## tetradymite-type Sb2SeTe2, under uniaxial strain of +1.5% in the [11-20] direction
rev-vdW-DF2 results
strain energy per atom: 1.188 meV per atom
tension-positive uniaxial stress: 0.820 GPa

## Ni3Cu (P-6m2)
BLYP results
DOS within ~0.2 eV of E_F: 1.471 states/eV per atom
average Fermi velocity: 2.185 10⁵ m/s
spin polarisation of the electronic states near the Fermi level: -75.47 %
highest spin magnetic moment among all atomic sites: 0.658 Bohr magnetons

## InSe, sheet, +1.5% biaxial strain in its plane
GGA-PBE results
direction-averaged hole mass m_h (harmonic mean): 3.147 m_e
strain energy per atom: 2.448 meV per atom
average in-plane stress σ_2D (+ tensile, − compressive): 0.911 N/m

## SiO2 (I4_1/amd)
TPSS results
remark: doubtful: it includes the strain energy of another functional's geometry
formation energy: -2.71 eV/atom
experimental value: SiO2 (P3121): formation enthalpy -910.9 kJ/mol (298 K, Kubaschewski thermochemical tables)

## SrSnPb2 (P4/mmm)
r²SCAN results
remark: doubtful
DOS within ~0.2 eV of E_F: 0.387 states/eV per atom
average Fermi velocity: 4.959 10⁵ m/s

## PtCoO2 (R-3m)
DFT-LDA results
DOS within ~0.2 eV of E_F: 0.198 states/eV per atom
average Fermi velocity: 5.612 10⁵ m/s

## VW2MoSi8 (P2/m), +1% biaxial strain in the (010) plane
GGA-PBE results
DOS within ~0.4 eV of E_F: 0.262 states/eV per atom
strain energy per atom: 4.288 meV per atom
average of the two in-plane principal stresses (tension taken as positive): 5.030 GPa

## Co6Ag (P-3m1)
PET-OMat-S (machine-learned potential) results
formation energy: 0.15 eV/atom

## In2GaAlP4 (P1), P1 ordering, 58% unlike pairs
GGA-PBE results
remark: doubtful: it includes the strain energy of another functional's geometry
total energy minus that of the Cm configuration in which 46% of pairs are unlike: -8.700 meV per atom

## ordered Si0.5Ge0.25Sn0.25 (R3m), under uniaxial strain of +0.5% in the [0001] direction
GGA-PBEsol results
DOS within ~0.2 eV of E_F: 0.064 states/eV per atom

## IrCu2 (I4/mmm), under biaxial strain of -1.5% in the (110) plane
DFT-LDA results
volume: 11.9 A^3/atom

## Ag2CuNbO4 (P-6m2)
GGA-PBEsol results
volume: 13.1 A^3/atom